First-principles data

Ga3InN2Sb2 [R3m] by DFT (PBEsol) => bulk modulus 72 GPa
D022 NbPd3, germanium substitutional on palladium (Ge_{Pd}) (site 1 of 2), 16.7% Ge-doped by MS-B86bl => density of states within about 0.4 eV of the Fermi level 0.601 states/eV per atom
In3GaAl2N6 [C2], Mg substituting for Al, 1 in 8 by r2SCAN meta-GGA => substitution energy 3.1 eV
Ba2BiTaO6 [R-3], Lu substituting for Bi, 1 in 4 by SOGGA11-X => theoretical widest gap near the Fermi level 5.579 eV, theoretical gap between filled and empty levels 5.579 eV; vs lab value: Ba2BiTaO6 (R-3): band gap = 3.2 eV (film, 40 nm, optical absorption)
Ag14AuBi [Amm2], neutral silver vacancy (V_{Ag}) (site 5 of 7), simulation box of 32 atoms by r2SCAN meta-GGA => density of states within about 0.4 eV of the Fermi level 0.292 states/eV per atom
Al6Co2RhRu3 [Cmmm] by PET-OMat-S (machine-learned potential) => shear modulus (Hill average) 101.8 GPa, Young's modulus (Hill average) 257.9 GPa, highest zone-centre vibration of the computed cell 368.1 cm⁻¹, energy of mixing from RuCoAl2 and RuRhAl2 in the P4/mmm structure 7.903 meV/atom, Poisson's ratio (Hill average) 0.266, longitudinal speed of sound in a polycrystal 6.609 km/s
Ag2AlGaO4 [I-4], neutral silver vacancy (V_{Ag}) (site 2 of 2), 32-atom host supercell, chemical potentials taken from the elemental phases by PET-OMat-S (machine-learned potential) => defect formation energy 0.4 eV
Ga2MgNi2Y [P-3m1] by r2SCAN meta-GGA => density of states within about 0.2 eV of the Fermi level 0.589 states/eV per atom
FeNi2 [P-62m] by DFT (PBEsol) => elastic constant C13 121.3 GPa, elastic constant C33 398.3 GPa, elastic constant C44 46.16 GPa, largest spin moment on one atom 2.657 μB, Poisson's ratio (Hill average) 0.336, longitudinal speed of sound in a polycrystal 6.015 km/s
Ag7Pt3 [Pmm2] by vdW-DF-cx (remark: doubtful: it includes the strain energy of another functional's geometry) => energy of formation 0.0 eV/atom
(0 1 0) F7SrTa surface [P21/m], d_slab = 7.2 Å by r2SCAN meta-GGA => ionization energy 9.8 eV
GeSi9Sn4 [Cm], neutral interstitial oxygen atom (O_{i}), simulation box of 42 atoms by HSE06 hybrid DFT (remark: doubtful: a reported test of magnetic order or of stability may not show what is said of it) => density of states within about 0.4 eV of the Fermi level 0.088 states/eV per atom
TaCo4Ga3 [I4/mmm], (100) surface, 10.2 Å film by DFT (PBEsol) => net moment 0.0 μB/atom
(0 0 1) Ru6SbTi5 surface [Immm], d_slab = 6.5 Å by DFT (PBEsol) => density of states within about 0.2 eV of the Fermi level 0.790 states/eV per atom
Zn2CdHgTeSe3 [Cm] by r2SCAN meta-GGA => volume 27 Å³/atom
AgHfZn [P-62m], neutral silver vacancy (V_{Ag}) (next to 2 Ag, 3 Hf and 6 Zn), 27-atom host supercell, chemical potentials taken from the elemental phases by HSE06 hybrid DFT (remark: doubtful: it includes the strain energy of another functional's geometry) => defect formation energy 1.0 eV
Al3NiTi [Cmcm] by r2SCAN meta-GGA => energy of formation -0.3 eV/atom
InAl3PAs3 [R3m] by HISS => theoretical band gap 2.4 eV
InAl3BAs5 [R3m], (11-20) surface, 5.9 Å film by DFT (PBEsol) => ionization energy 4.7 eV
NbS [P3m1] by DFT (PBEsol) => density of states within about 0.4 eV of the Fermi level 0.574 states/eV per atom
CoNi4 [I4/m] by DFT-LDA => net moment 0.8 μB/atom
TaMoS3Te [P2/m] by r2SCAN+rVV10 => volume 20 Å³/atom
(1 0 1) BaSe2Zn surface [P42/m], d_slab = 4.3 Å by r2SCAN+SOC (remark: doubtful: it includes the strain energy of another functional's geometry) => surface energy 0.4 J/m2
(11-20) AlGa2InP4 surface [P3m1], d_slab = 5.9 Å by BLYP+D3(BJ) (remark: doubtful: it includes the strain energy of another functional's geometry) => surface energy 1.1 J/m2